{"formula": "GaAl2PAs2", "sg": "Cm, no. 8", "case": "tellurium substituting for phosphorus, with 16.7% tellurium", "xc": "r2SCAN", "cell parameter a [Å]": 13.25, "b lattice parameter [Å]": 3.985, "lattice constant c [Å]": 5.622, "average distance from the impurity site to the 4 nearest atoms [Å]": 2.675, "change in cell volume per atom [%]": 1.802}
{"formula": "MgZn2-type BaMg2", "xc": "r2SCAN", "cell parameter a [Å]": 6.665, "lattice constant c [Å]": 10.54, "ρ_calc [g/cm³]": 3.045, "mean nearest-neighbour (NN) spacing [Å]": 3.399, "minimum interatomic distance [Å]": 3.197, "measured": "a = 6.663 Å (MgZn2 type (C14))"}
{"formula": "Ni4GeSi3", "sg": "Pm", "xc": "PBEsol", "cell parameter a [Å]": 5.137, "b lattice parameter [Å]": 3.394, "lattice constant c [Å]": 5.570, "ρ_calc [g/cm³]": 6.696, "mean nearest-neighbour (NN) spacing [Å]": 2.278, "lattice angle β of the conventional cell [degrees]": 90.06}
{"formula": "wurtzite boron phosphide", "xc": "LDA", "cell parameter a [Å]": 3.158, "lattice constant c [Å]": 5.241, "ρ_calc [g/cm³]": 3.065, "mean nearest-neighbour (NN) spacing [Å]": 1.939, "average bond length from P to its 4 closest atoms [Å]": 1.945, "measured": "BP (F-43m): density = 2.9 g/cm³"}
{"formula": "Li8CeO6", "sg": "R-3", "xc": "PBEsol", "cell parameter a [Å]": 5.580, "lattice constant c [Å]": 16.02, "measured": "a = 5.643, c = 16.027 Å (X-ray diffraction)"}
{"formula": "Ga3As2Sb", "sg": "P3m1, no. 156", "case": "tin substituting for gallium (site 1 of 6), with 16.7% tin", "xc": "r2SCAN", "cell parameter a [Å]": 4.151, "lattice constant c [Å]": 21.01, "average distance from the impurity site to the 4 nearest atoms [Å]": 2.816, "change in cell volume per atom [%]": 5.411}
{"formula": "Co2GaAs", "sg": "P2_1, no. 4", "xc": "PBE", "cell parameter a [Å]": 4.638, "b lattice parameter [Å]": 4.623, "lattice constant c [Å]": 4.711, "ρ_calc [g/cm³]": 8.641, "mean nearest-neighbour (NN) spacing [Å]": 2.345, "lattice angle β of the conventional cell [degrees]": 92.86}
{"formula": "RuCuAl4", "sg": "I422, no. 97", "xc": "PBE", "cell parameter a [Å]": 5.999, "lattice constant c [Å]": 5.171, "ρ_calc [g/cm³]": 4.863, "mean nearest-neighbour (NN) spacing [Å]": 2.569, "minimum interatomic distance [Å]": 2.569}